Benchmark for CH8GaN (C2/c)

### Volume
| source | value | notes |
|---|---|---|
| r2SCAN+rVV10 | 9.36 Å³/atom | calculated |
| experiment | 10.07 Å³/atom | 150 K, diffraction |